Within PBE, PdNiGeSi (space group P21/m) is found to have an average volume per atom of 14.5 Å³/atom.
Within PET-OMat-S (machine-learned potential), orthorhombic rhodium germanide (RhGe) (space group Pnma) is found to have an average volume per atom of 15.5 Å³/atom. In the lab, it shows a volume of 15.01 Å³/atom (diffraction).
Within PBEsol, Ta5NbS4O4 (space group Pm) is found to have an average volume per atom of 16.3 Å³/atom.
Within PBEsol, rhombohedral ordered Ge₀.₂Si₀.₈C (space group R3m) is found to have an average volume per atom of 10.7 Å³/atom.
Within PBEsol, trigonal ordered Ga₀.₅Al₁.₅BN₃ (space group P31m) is found to have an average volume per atom of 8.9 Å³/atom.
Pd5Cu2 (space group C2/m) was studied in LDA, where its average volume per atom equals 13.2 Å³/atom.
tetragonal RuHfCaSrO₆ (space group I4̄) was studied in PBEsol, where its average volume per atom equals 12.3 Å³/atom.
WTiO4 (space group Cm) was studied in r2SCAN, where its average volume per atom equals 12.4 Å³/atom.